Simulation summary

mBEEF run on FeLuSi (Cmcm, #63) finished: mean density of states in a window of roughly ±0.2 eV centred on E_F = 0.737 states/eV per atom, electron spin polarization in an energy window around E_F = -4.27 %, largest local spin magnetic moment μ_spin = 1.477 Bohr magnetons
r2SCAN+rVV10 run on C18H10Cl2O2Se2 (P-1, #2) finished: formation energy per atom = -0.11 eV atom⁻¹
GGA-PBEsol run on GaHf2C (R3m, #160), at 6 GPa finished: Fermi velocity averaged over the Fermi surface = 5.768 10⁵ m/s
GGA-PBEsol run on Y2PbC (P63/mmc) finished: C33 = 147.7 GPa, C44 = 43.25 GPa, Hill-averaged Poisson ratio = 0.245, polycrystalline P-wave velocity = 4.427 km/s, polycrystalline transverse sound velocity = 2.574 km/s, Debye temperature from elastic constants = 302.1 K
r2SCAN+rVV10 run on hexagonal SrNiO3 (P63/mmc), -1.5% uniaxial strain along [1-100] finished: average volume per atom = 11.6 Å³/atom
vdW-DF3-opt1 run on In2CuAg2 (I4mm, #107) finished: formation energy per atom = 0.07 eV atom⁻¹
optPBE-vdW run on Al7Ta6 (R-3m, #166) finished: theoretical E_gap = 0.00 eV
WC run on magnesium orthogermanate (Mg2GeO4) (Fd-3m, #227), at 2.5 GPa finished: average volume per atom = 10.1 Å³/atom; vs observed: Mg2GeO4 (Fd-3m) at ambient pressure: volume 10.01 Å³/atom (diffraction)
HSE run on In4Al2La3 (C2/m, #12) finished: average volume per atom = 26.8 Å³/atom
LAK run on Fe6CdSi (R-3m), spins ferromagnetic finished: magnetic moment = 1.90 μ_B/atom
MACE-MPA-0 (machine-learned potential) run on CoPbNaH6 (F-43m, #216) finished: compression modulus = 41 GPa
r²SCAN run on FeV3N (Cmcm, #63) finished: average volume per atom = 10.9 Å³/atom
vdW-DF-cx run on Ir4Mn5 (I4/mmm, #139), at 3 GPa (remark: not the ground state; doubtful) finished: theoretical E_gap = 0.00 eV
HSE run on MoRhNi2 (P4/mmm) finished: formation energy per atom = 0.05 eV atom⁻¹
r²SCAN run on Hf3PAs (Cmcm, #63) finished: Debye temperature from elastic constants = 274.2 K
HSE run on anti-CdI2-type dititanium monoxide, +6.75% shear strain between [0001] and [1-100] finished: theoretical E_gap = 0.00 eV
r2SCAN-L run on ZrLa4N5 (I4/m, #87) finished: mean density of states in a window of roughly ±0.2 eV centred on E_F = 0.201 states/eV per atom
PET-OMat-S (machine-learned potential) run on CoRh2Ta (Ama2, #40) (remark: without LO-TO splitting) finished: top zone-centre optical mode = 254 1/cm
r²SCAN run on B2 GaCo (Pm-3m, #221), +2.4% uniaxial strain along [001] finished: Fermi velocity averaged over the Fermi surface = 2.847 10⁵ m/s, E_strained − E_unstrained = 2.713 meV atom⁻¹, σ_uniaxial (tensile > 0) = 2.256 GPa
PBEsol+DMFT run on Cu2LuLaO5 (Cm, #8), +2.4% uniaxial strain along [010] finished: largest paramagnetic-state d-shell local moment at long times = 0.382 Bohr magnetons, maximum equal-time d-shell moment = 0.910 Bohr magnetons, quasiparticle mass enhancement = 1.833
HSE run on Sn2CaS3 (P-3m1, #164) finished: compression modulus = 59 GPa
HSE06+D3 run on C2N2S (Cmce, #64), on the lattice of C2N2Se finished: average nearest-neighbor distance ⟨d_NN⟩ = 1.262 Å, average distance from the S site to its 2 nearest neighbors = 1.689 Å
r²SCAN run on BaSn5 (P6/mmm) finished: theoretical E_gap = 0.00 eV; vs observed: band gap 0 eV (hP6-BaSn5 type, a metal, no gap)
r²SCAN run on In4Fe3 (C2/m, #12) finished: mean density of states in a window of roughly ±0.4 eV centred on E_F = 0.589 states/eV per atom, largest local spin magnetic moment μ_spin = 2.705 Bohr magnetons
N12 run on Rb2I3BrF2 (I4mm, #107) finished: average volume per atom = 35.1 Å³/atom
GFN1-xTB (tight binding) run on elemental ruthenium (Ru), +0.8% biaxial strain in the (0001) plane finished: softest optical mode frequency at q = 0 (negative if unstable) = 155.9 1/cm
DD-RSH-CAM run on NbNO2F6 (C2/m, #12), at 0.5 GPa finished: theoretical minimum vertical band gap = 10.14 eV
GGA-PBEsol run on TaCoNiAl (F-43m) finished: formation energy per atom = -0.44 eV atom⁻¹
LDA run on 6H-ZnS (P63mc) finished: direction-averaged hole mass m_h (harmonic mean) = 0.373 m0; vs observed: ZnS (phase not stated): hole mass 0.57 m_e (average weighted mass)
r²SCAN run on HgZnMg4As4 (P3m1, #156), -4.5% uniaxial strain along [0001], other dimensions held finished: 50th-percentile optical transition energy = 3.710 eV, E_strained − E_unstrained = 15.63 meV atom⁻¹, σ_uniaxial (tensile > 0) = -5.482 GPa
r²SCAN run on Al5SeS4 (Immm, #71) finished: average volume per atom = 17.8 Å³/atom
SevenNet-l3i5+D3(BJ) (machine-learned potential) run on SrSb4O6Br2 (I4/mmm, #139), -1.5% biaxial strain in the (001) plane finished: average volume per atom = 17.4 Å³/atom